Simulation summary

[r2SCAN] GaRuCa2 (R3m): density of states within about 0.4 eV of the Fermi level = 0.631 states/eV per atom
[HSE06] ZrCu2Na2S4 (C2/m): lattice constant a = 13.73 Å, lattice constant b = 3.740 Å, lattice constant c = 7.075 Å, density = 3.886 g/cm³, mean distance to the nearest neighbour = 2.463 Å, β of the conventional cell = 112.6 ° [measured: a = 13.657, b = 3.72, c = 7.025 Å (single crystal, 113 K, single-crystal X-ray diffraction, on the paper's own axes)]
[GAM] Ni3AsS, (010) thin film, approximately 13 Å thick, indexed in the ordered unit cell, with Se on the outermost S sites: work function = 4.46 eV
[r2SCAN] HgCu2GeS3Se (Cm): lattice constant a = 7.896 Å, lattice constant b = 7.879 Å, lattice constant c = 6.592 Å
[PBEsol] Sn6SiO8 (F-43m), Fe at the Si position (Fe_Si), 1 out of 4: substitution energy = 5.15 eV
[PET-MAD-S 1.6 (machine-learned potential)] Ag4ScSr2Ge3 (P-4m2): volume = 22.3 Å³ per atom
[r2SCAN] In4Co2Sc3 (P-6), Fe at the Co position (Fe_Co) (6-fold site), 1 out of 6: lattice constant a = 7.696 Å, lattice constant c = 3.386 Å, mean distance from the doped site to its 6 nearest neighbours = 2.671 Å, change in volume per atom = 0.923 %
[PBEsol] hcp Hf (P63/mmc): density of states within about 0.2 eV of the Fermi level = 0.821 states/eV per atom
[PBEsol] beta-Mn-type Al2Mo3C, Cd at the Mo position (Cd_Mo), 1 out of 12: density of states within about 0.4 eV of the Fermi level = 0.588 states/eV per atom
[PBEsol] Nb2TiC (P63/mmc) (remark: without LO-TO splitting): highest zone-center phonon frequency = 631 cm⁻¹
[LDA] Zr5C4N (Immm): calculated band gap = 0.00 eV
[LDA] Al3CoRh2 (P4/mmm), (1 0 1) face, film 11.1 angstroms in thickness: density of states within about 0.2 eV of the Fermi level = 0.360 states/eV per atom, largest spin moment on one atom = 0.001 μB
[HSE06] Mg4Au6InHg (P2/m): calculated band gap = 0.00 eV
[optB86b-vdW] CrMnAs (P4/nmm): density of states within about 0.4 eV of the Fermi level = 0.938 states/eV per atom, largest spin moment on one atom = 2.609 μB [measured: CrMnAs (Cu2Sb type, P4/nmm): ordered moment = 3.14 μB (for Mn, M(II) site, mainly Mn)]
[LDA] SnInAu2, (11-20) thin film, thickness ≈ 8 Å, indices referred to the ordered cell: density of states within about 0.2 eV of the Fermi level = 0.395 states/eV per atom
[SOGGA] SnCd2S2Se (P3m1), (11-20) face, film 9.9 angstroms in thickness (remark: doubtful: it includes the strain energy of another functional's geometry): surface energy = 0.54 J/m²